DFT results

| Compound | Symmetry | System | Functional | Remark | Volume [Å³/atom] | measured |
|---|---|---|---|---|---|---|
| trigonal InAlN2 | P3m1 | -3% biaxial strain in the (0001) plane | DFT (PBE) | - | 13 | - |
| orthorhombic Ag2CuSn | Pmn2_1 | at 4 GPa | DFT (PBE) | - | 17 | - |
| FeNi2O4 | Fd-3m | -2.25% biaxial strain in the (001) plane | DFT (PBEsol) | doubtful | 9 | - |
| WMo | Ama2 | +1.2% uniaxial strain along [010] | EAM (force field) | - | 17 | - |
| rhombohedral CoIrNi2Si8 | R-3m | -1% uniaxial strain along [0001] | DFT (PBEsol) | - | 13 | - |
| wurtzite aluminium antimonide | - | - | DFT (PBE) | - | 30 | AlSb (F-43m): volume 28.86 Å³/atom (diffraction) |
| Pb2SnTiO6 | Pmm2 | - | LAK | - | 14 | - |
| open-framework elemental silicon (Si24) | Cmcm | -1.2% uniaxial strain along [010] | MACE-MPA-0 (machine-learned potential) | - | 22 | unstrained Si (Fd-3m): volume 20.02 Å³/atom (diffraction) |
| tetragonal W2CuAl5 | P4/mmm | - | PET-MAD-S 1.6 (machine-learned potential) | - | 15 | - |
| tetragonal La3TiAl2O9 | P4/mmm | - | DFT (PBE) | - | 12 | - |
| tetragonal ZrSeN2S | I-4m2 | - | DFT (PBE) | - | 16 | - |
| ScBi2TiO6 | R3 | - | DFT (PBE) | - | 13 | - |